Computed values

We ran DFT-HSE06 on rhombohedral CuInTe2 (space group R3m) (remark: doubtful: it includes the strain energy of another functional's geometry) and found that its relative energy E_rel (reference: I-42d structure) is 53.66 meV/atom.
We ran DFT (LDA) on MnRhCl6 (space group C2) (spins up-up-down) and found that its magnetization M is 0.2 μB/atom.
We ran DFT-r2SCAN on orthorhombic Pd2CoNi4 (space group Imm2) (fixed Fe2CoNi4 cell) and found that its magnetization M is 0.8 μB/atom.
When tetragonal CrPd8 (space group I4/mmm) (ferromagnetically ordered) is calculated with DFT-PBEsol, the c13 is 172.2 GPa, the c33 is 246.4 GPa, the c44 is 91.46 GPa, the highest spin magnetic moment among all atomic sites is 2.569 μ_B, the polycrystalline Poisson's ratio ν (Hill average) is 0.352 and the polycrystalline longitudinal sound velocity is 4.946 km s⁻¹.
We ran vdW-DF2 on tetragonal KCuH3 (space group I4/mmm) and found that its elastic Debye temperature θ_D is 325.6 K.
We ran DFT-HSE06 on orthorhombic ordered CdSnSe1.5Te0.5 (space group Amm2) and found that its DOS within ~0.2 eV of E_F is 0.142 states/eV per atom.
When BaSrCu2O8 (space group P1) is calculated with PBEsol+U, the calculated minimum direct band gap is 0.930 eV.
When rhombohedral ZnInSbSe (space group R3m) is calculated with DFT (LDA) (remark: doubtful: it includes the strain energy of another functional's geometry), the heat of formation is -0.2 eV per atom.
Experiment gives Cs2KCrF6 (Fm-3m) a volume of 18.25 Å³/atom (diffraction). We ran DFT-r2SCAN on elpasolite Cs2KCrF6 and found that its mean atomic volume is 18 Å^3/atom.
We ran DFT-PBEsol on tetragonal PtLi8 (space group I4/mmm) and found that its mean atomic volume is 17 Å^3/atom.
We ran RPA@r2SCAN on Mo2Cr3 (space group I4/mmm) and found that its heat of formation is 0.1 eV per atom.
We ran PET-MAD-S 1.6 (machine-learned potential) on trigonal ordered In0.75Al0.25P0.5As0.5 (space group P3m1) and found that its heat of formation is -0.4 eV per atom.